## AgGeSiP$_3$ in Cm, #8
DFT-r2SCAN results
volume: 20 Å³/atom

## La$_2$Pd$_2$Pb in P4/mbm, #127
DFT-r2SCAN results
volume: 25 Å³/atom
measured: volume = 24.87 Å³/atom (diffraction)

## AuInSe$_2$ in I-42m, #121
r2SCAN+rVV10 results
volume: 28 Å³/atom

## LuGa(BO$_3$)$_2$ in R-3, #148
DFT-HSE06 results
volume: 10 Å³/atom

## Al$_7$Ta$_{16}$SbO$_{48}$ in Fmmm, #69, non-spin-polarized
DFT-r2SCAN results
volume: 11 Å³/atom

## YCu2Te3 in C2/m
r2SCAN+rVV10 results
volume: 26 Å³/atom

## Tm2AlTe in Cmcm
r2SCAN+rVV10 results
volume: 26 Å³/atom

## Sc$_2$Fe in I4/mmm, #139
DFT-r2SCAN results
volume: 19 Å³/atom

## AgCd$_2$AlTe$_4$ in I-42m, #121
HSE06+D3 results
volume: 31 Å³/atom

## TlYW2O8 in C2/c
DFT-r2SCAN results
volume: 13 Å³/atom

## Ag$_8$Hg$_7$MoSb$_8$Se$_{16}$ in P1, #1
r2SCAN+rVV10 results
volume: 26 Å³/atom

## Ba6IrO2 in C2/c
r2SCAN+rVV10 results
volume: 43 Å³/atom

## CaMg$_{24}$Zn$_3$Ni$_4$O$_{32}$ in I4/mmm, #139
r2SCAN+U results
volume: 9 Å³/atom

## patronite VS$_4$ in C2/c, #15
r2SCAN+rVV10 results
volume: 21 Å³/atom
measured: volume = 20.99 Å³/atom (diffraction)

## HfPt6Pb in P4/mmm
DFT-r2SCAN results
volume: 17 Å³/atom

## NbBO4 in I41/amd
DFT-HSE06 results
volume: 9 Å³/atom
measured: volume = 8.81 Å³/atom (diffraction)

## ZrGe2 in Cmcm
r2SCAN+rVV10 results
volume: 18 Å³/atom
measured: volume = 17.78 Å³/atom (diffraction)

## Mn(NO3)2 in Pa-3
r2SCAN+U results
volume: 12 Å³/atom
measured: volume = 11.85 Å³/atom (diffraction)

## Cu$_2$GeTe$_3$ in Imm2, #44
r2SCAN+rVV10 results
volume: 26 Å³/atom

## GeSiS$_3$ in P2$_1$/c, #14
r2SCAN+D4 results
volume: 23 Å³/atom

## cubic PbZrO3 in Pm-3m
DFT-r2SCAN results
volume: 14 Å³/atom
measured: PbZrO3 (Pbam): volume = 14.25 Å³/atom (300 K, diffraction)

## PtAg24Sn7 in Imm2
DFT-r2SCAN results
volume: 19 Å³/atom

## Ta$_{14}$Al$_{28}$C$_{35}$O in R3, #146, non-spin-polarized
DFT-r2SCAN results
volume: 11 Å³/atom

## La$_7$LuAg$_8$O$_{16}$ in R-3m, #166
B3LYP results
volume: 20 Å³/atom

## Ti3C2Sb in P63/mmc
DFT-PBEsol results
volume: 13 Å³/atom

## Tl24Zn7GeCl40 in I-4m2
HSEsol results
volume: 28 Å³/atom

## marcasite-type RuSb$_2$
r2SCAN+rVV10 results
volume: 21 Å³/atom
measured: volume = 21.05 Å³/atom (diffraction)

## RbSmSe$_2$ in R-3m, #166
r2SCAN+rVV10 results
volume: 31 Å³/atom
measured: volume = 31.26 Å³/atom (153 K, diffraction)

## pyrochlore Sc2Si2O7 in Fd-3m
r2SCAN+rVV10 results
volume: 9 Å³/atom
measured: Sc2Si2O7 (C2/m): volume = 11.47 Å³/atom (diffraction)

## Y8Ir8Si4B in P-1, no spin
DFT-r2SCAN results
volume: 20 Å³/atom

## ScGeTe4 in Cmc21
r2SCAN+D4 results
volume: 30 Å³/atom

## Pr$_2$Mn$_4$Co$_{13}$ in R3m, #160
DFT-r2SCAN results
volume: 14 Å³/atom